DFT results

C20H18 in #5, P = 4.5 GPa
functional: LDA
calculated band gap: 2.6 eV

Fe3Co4Si in P4/mmm
functional: PET-OMat-S (machine-learned potential)
elastic constant C44: 132.4 GPa
Poisson's ratio (Hill average): 0.283
longitudinal speed of sound in a polycrystal: 5.770 km/s
transverse speed of sound in a polycrystal: 3.173 km/s
elastic Debye temperature: 469.6 K

SrPbMgH6 in #156
functional: HSE06+BSE
refractive index at 589 nm with excitons: 3.099

WMoAuAl5 in #25
functional: r2SCAN
formation energy: -0.3 eV/atom

CdZnTe2 in Pmn21
functional: r2SCAN
volume: 32 Å³/atom

C10H8BCl2N2 in #2, P = 4 GPa
functional: HSE06+D3
volume: 9 Å³/atom
lab value: C10H8BCl2N2 (P-1) at ambient pressure: volume = 11.18 Å³/atom (100 K, diffraction)

In3AlP4 in #166, ε = +3% along [0001], all other strain components zero
functional: HSE06
remark: doubtful
density of states within about 0.2 eV of the Fermi level: 0.332 states/eV per atom

Ni12AlAgCu2 in #2, ε_biax = +3% in the (010) plane
functional: r2SCAN
density of states within about 0.4 eV of the Fermi level: 0.975 states/eV per atom
spin polarisation near the Fermi level: -63.46 %
largest spin moment on one atom: 0.709 μB
energy relative to the unstrained cell: 14.40 meV/atom
mean in-plane stress, positive in tension: 6.531 GPa

Co2PdPtMn8 in C2/m, on the lattice of Co2PdPtNi8
functional: optPBE-vdW
remark: doubtful: the run may have ended in a false, metastable or unconverged electronic or spin state
density of states within about 0.4 eV of the Fermi level: 1.546 states/eV per atom
spin polarisation near the Fermi level: 3.86 %
largest spin moment on one atom: 0.414 μB

CO2-III in #64
functional: r²SCAN+D4
calculated smallest direct gap: 7.769 eV

rock-salt CoO in Fm-3m, +0.8% biaxial strain in the (110) plane
functional: SOGGA
remark: not the ground state
density of states within about 0.2 eV of the Fermi level: 1.917 states/eV per atom
mean Fermi velocity: 1.412 10⁵ m/s
spin polarisation near the Fermi level: -69.06 %
largest spin moment on one atom: 2.371 μB
energy relative to the unstrained cell: -0.774 meV/atom
mean in-plane stress, positive in tension: -1.301 GPa
lab value: unstrained CoO (rock salt, Fm-3m): ordered moment = 3.8 μB (for Co)

HfWSi2C4 in #156, ordered P3m1 structure with 10% unlike-atom pairs
functional: MS-PBEl
volume: 12 Å³/atom

MgSbSe2I in #12
functional: HSE06
lattice constant a: 13.51 Å
lattice constant b: 4.034 Å
lattice constant c: 10.33 Å
density: 5.088 g/cm³
mean distance to the nearest neighbour: 2.691 Å
β of the conventional cell: 91.67 °

RbBaTeF in P4/nmm
functional: r2SCAN
electron effective mass: 0.60 m_e

TiNbGaC in P-6m2
functional: TM
formation energy: -0.8 eV/atom

Ru4CuGa5 in #123
functional: TM
remark: doubtful: it includes the strain energy of another functional's geometry
formation energy: -0.4 eV/atom

Fe3Ni2 in #166
functional: MACE-MPA-0 (machine-learned potential)
remark: without LO-TO splitting
highest zone-center phonon: 251 cm-1

Fe3PtPd2Ni2 in #38
functional: EAM (force field)
bulk modulus: 154 GPa

La2Mo4O15 in #14
functional: PBEsol
lowest optical phonon at the zone centre (negative if imaginary): 39.35 cm⁻¹

K2AlF6 in P-3m1, at 20 GPa
functional: LDA
calculated band gap: 0.0 eV

Zr2NbRh2 in #71
functional: HSE06
bulk modulus: 173 GPa

CoRu7 in #225, at the lattice parameters of CoNi7
functional: r2SCAN
mean distance to the nearest neighbour: 2.464 Å
mean distance from the Ru site to its 12 nearest neighbours: 2.464 Å

Sr3Ag4Si2 in #12
functional: PBEsol
formation energy: -0.3 eV/atom

LuGe in #63
functional: PBEsol
bulk modulus: 92 GPa

C12H12Cl4CuN2 in #2
functional: BEEF-vdW
largest spin moment on one atom: 0.476 μB

NbVSi3C5 in #156
functional: PBEsol
formation energy: 0.0 eV/atom

AlInTe3 in R3m
functional: PET-OMat-S+D3(BJ) (machine-learned potential)
elastic constant C44: 9.38 GPa
Poisson's ratio (Hill average): 0.329

MoCo3Si2 in P4/mmm, on the lattice of MoRu3Si2
functional: r²SCAN-L
density of states within about 0.2 eV of the Fermi level: 0.539 states/eV per atom
spin polarisation near the Fermi level: 31.49 %
largest spin moment on one atom: 0.886 μB

SnGeSe2 in #31
functional: TPSS
remark: doubtful: it includes the strain energy of another functional's geometry
energy relative to the P21/c order: 1.949 meV/atom

BaFeRhO6 in #149, P = 3 GPa
functional: LDA
volume: 13 Å³/atom

V6MoFe in P4/mmm
functional: r²SCAN+rVV10
calculated band gap: 0.0 eV

HfNbTaTiC4 in #2, ε_biax = -2.4% in the (100) plane
functional: r2SCAN
volume: 11 Å³/atom